Simulation summary

Within r2SCAN+rVV10, Ba₂PdSn (space group No. 160) is found to have a field gradient Vzz (Pd) of 10.8 ×10²¹ V/m², a field gradient's asymmetry (Pd) of 0.00, a quadrupole coupling size (Pd) of 173 MHz, a highest NQR line (Pd) of 51.8 MHz, a field gradient Vzz (Sn) of -1.93 ×10²¹ V/m² and a field gradient's asymmetry (Sn) of 0.00.
Within r2SCAN meta-GGA, Y₈P₃OS₄ (space group No. 166) is found to have a field gradient Vzz (P) of -0.72 ×10²¹ V/m², a field gradient's asymmetry (P) of 0.51, a field gradient Vzz (O) of 0.75 ×10²¹ V/m², a field gradient's asymmetry (O) of 0.00, a quadrupole coupling size (O) of 0.461 MHz and a highest NQR line (O) of 0.138 MHz.
Within r2SCAN meta-GGA, YMgAl4 (space group Immm) is found to have a field gradient Vzz (Al) of 1.85 ×10²¹ V/m², a field gradient's asymmetry (Al) of 0.35, a quadrupole coupling size (Al) of 6.54 MHz and a highest NQR line (Al) of 1.92 MHz.
Within r2SCAN meta-GGA, Ti₅NbZn₂ (space group No. 139) is found to have a field gradient Vzz (Nb) of 6.65 ×10²¹ V/m², a field gradient's asymmetry (Nb) of 0.00, a quadrupole coupling size (Nb) of 51.5 MHz, a highest NQR line (Nb) of 8.58 MHz, a field gradient Vzz (Zn) of -3.70 ×10²¹ V/m² and a field gradient's asymmetry (Zn) of 0.00.
CaAcRhZn (space group No. 38) was studied in r2SCAN meta-GGA, where its field gradient Vzz (Ca) equals -0.38 ×10²¹ V/m², its field gradient's asymmetry (Ca) equals 0.13, its quadrupole coupling size (Ca) equals 0.379 MHz, its highest NQR line (Ca) equals 0.081 MHz, its field gradient Vzz (Ac) equals 10.4 ×10²¹ V/m² and its field gradient's asymmetry (Ac) equals 0.65.
Within r2SCAN meta-GGA, ordered Pd₃In₀.₇₅Ga₀.₂₅ (space group No. 123) is found to have a field gradient Vzz (Ga) of -0.39 ×10²¹ V/m², a field gradient's asymmetry (Ga) of 0.00, a quadrupole coupling size (Ga) of 1.62 MHz and a highest NQR line (Ga) of 0.808 MHz.
diopside (calcium magnesium metasilicate) (space group No. 15) was studied in r2SCAN meta-GGA, where its field gradient Vzz (Ca) equals 4.26 ×10²¹ V/m², its field gradient's asymmetry (Ca) equals 0.68, its quadrupole coupling size (Ca) equals 4.20 MHz, its highest NQR line (Ca) equals 0.857 MHz, its field gradient Vzz (Mg) equals 0.35 ×10²¹ V/m² and its field gradient's asymmetry (Mg) equals 0.85. Measurements on it find a field gradient asymmetry of 0.75 (for Mg, by magic-angle-spinning NMR, on a powder).
Ag₃(AsF₆)Br₂ (space group No. 12) was studied in r2SCAN meta-GGA, where its field gradient Vzz (As) equals -0.98 ×10²¹ V/m², its field gradient's asymmetry (As) equals 0.71, its quadrupole coupling size (As) equals 7.37 MHz, its highest NQR line (As) equals 3.98 MHz, its field gradient Vzz (Br) equals 15.5 ×10²¹ V/m² and its field gradient's asymmetry (Br) equals 0.32.
La3RhAl3Si2 (space group P-62m) was studied in r2SCAN meta-GGA, where its field gradient Vzz (Al) equals -2.68 ×10²¹ V/m², its field gradient's asymmetry (Al) equals 0.17, its quadrupole coupling size (Al) equals 9.48 MHz, its highest NQR line (Al) equals 2.83 MHz, its field gradient Vzz (Si) equals -5.07 ×10²¹ V/m² and its field gradient's asymmetry (Si) equals 0.00.
Ac₂ZrP₂N₆ (space group No. 166) was studied in r2SCAN meta-GGA, where its field gradient Vzz (Ac) equals 33.2 ×10²¹ V/m², its field gradient's asymmetry (Ac) equals 0.00, its field gradient Vzz (Zr) equals 0.177 ×10²¹ V/m², its field gradient's asymmetry (Zr) equals 0.00, its quadrupole coupling size (Zr) equals 0.754 MHz and its highest NQR line (Zr) equals 0.226 MHz.
C₁₂H₁₁N₂O₈V (space group No. 11) was studied in r2SCAN+rVV10, where its field gradient Vzz (V) equals 6.11 ×10²¹ V/m², its field gradient's asymmetry (V) equals 0.05, its quadrupole coupling size (V) equals 7.68 MHz and its highest NQR line (V) equals 1.65 MHz.
Within r2SCAN meta-GGA, BaCu3Si2 (space group C2/m) is found to have a field gradient Vzz (Ba) of -9.33 ×10²¹ V/m², a field gradient's asymmetry (Ba) of 0.01, a quadrupole coupling size (Ba) of 53.3 MHz and a highest NQR line (Ba) of 26.6 MHz.
Ni₂AgZn₃ (space group No. 123) was studied in r2SCAN meta-GGA, where its field gradient Vzz (Ni) equals 0.49 ×10²¹ V/m², its field gradient's asymmetry (Ni) equals 0.00, its quadrupole coupling size (Ni) equals 1.92 MHz, its highest NQR line (Ni) equals 0.958 MHz, its field gradient Vzz (Ag) equals 4.66 ×10²¹ V/m² and its field gradient's asymmetry (Ag) equals 0.00.
Within r2SCAN meta-GGA, Mg2Pt2In (space group Immm) is found to have a field gradient Vzz (Mg) of -1.09 ×10²¹ V/m², a field gradient's asymmetry (Mg) of 0.40, a quadrupole coupling size (Mg) of 5.26 MHz, a highest NQR line (Mg) of 1.53 MHz, a field gradient Vzz (In) of 29.8 ×10²¹ V/m² and a field gradient's asymmetry (In) of 0.56.
LaSBr (lanthanum sulfide bromide) (space group No. 14) was studied in r2SCAN+rVV10, where its field gradient Vzz (La) equals -5.76 ×10²¹ V/m², its field gradient's asymmetry (La) equals 0.88, its quadrupole coupling size (La) equals 28.7 MHz, its highest NQR line (La) equals 5.64 MHz, its field gradient Vzz (S) equals -0.99 ×10²¹ V/m² and its field gradient's asymmetry (S) equals 0.66.
NbSi (space group No. 62) was studied in r2SCAN meta-GGA, where its field gradient Vzz (Nb) equals -3.70 ×10²¹ V/m², its field gradient's asymmetry (Nb) equals 0.83, its quadrupole coupling size (Nb) equals 28.6 MHz, its highest NQR line (Nb) equals 4.50 MHz, its field gradient Vzz (Si) equals -0.72 ×10²¹ V/m² and its field gradient's asymmetry (Si) equals 0.41.
Within r2SCAN+rVV10, TaWS4 (space group Amm2) is found to have a field gradient Vzz (Ta) of -14.6 ×10²¹ V/m², a field gradient's asymmetry (Ta) of 0.10, a quadrupole coupling size (Ta) of 1121 MHz, a highest NQR line (Ta) of 240 MHz, a field gradient Vzz (W) of -15.8 ×10²¹ V/m² and a field gradient's asymmetry (W) of 0.13.
Within r2SCAN meta-GGA, Sc₆Ga₂CO (space group No. 225) is found to have a field gradient Vzz (O) of 0.00 ×10²¹ V/m².
Within r2SCAN meta-GGA, FrBiF6 (space group R-3) is found to have a field gradient Vzz (F) of 17.4 ×10²¹ V/m² and a field gradient's asymmetry (F) of 0.05.
Within r2SCAN+rVV10, Cs₃GaBi₂ (space group No. 72) is found to have a field gradient Vzz (Ga) of -0.58 ×10²¹ V/m², a field gradient's asymmetry (Ga) of 0.43, a quadrupole coupling size (Ga) of 2.38 MHz, a highest NQR line (Ga) of 1.23 MHz, a field gradient Vzz (Bi) of -62.4 ×10²¹ V/m² and a field gradient's asymmetry (Bi) of 0.31.
Within r2SCAN meta-GGA, La2ScCrS6 (space group P21/c) is found to have a field gradient Vzz (La) of -7.22 ×10²¹ V/m², a field gradient's asymmetry (La) of 0.19, a quadrupole coupling size (La) of 36.0 MHz, a highest NQR line (La) of 7.68 MHz, a field gradient Vzz (Sc) of 1.39 ×10²¹ V/m² and a field gradient's asymmetry (Sc) of 0.58.
Rb₂SnO₂ (space group No. 19) was studied in r2SCAN meta-GGA, where its field gradient Vzz (Sn) equals -23.7 ×10²¹ V/m² and its field gradient's asymmetry (Sn) equals 0.40.
Fr4CrS4 (space group P42/nmc) was studied in r2SCAN+rVV10, where its field gradient Vzz (S) equals 5.03 ×10²¹ V/m², its field gradient's asymmetry (S) equals 0.21, its quadrupole coupling size (S) equals 8.45 MHz and its highest NQR line (S) equals 4.25 MHz.
Sr₂PO₃N (space group No. 62) was studied in r2SCAN meta-GGA, where its field gradient Vzz (P) equals -5.25 ×10²¹ V/m², its field gradient's asymmetry (P) equals 0.13, its field gradient Vzz (N) equals 2.60 ×10²¹ V/m², its field gradient's asymmetry (N) equals 0.25, its quadrupole coupling size (N) equals 1.29 MHz and its highest NQR line (N) equals 1.05 MHz.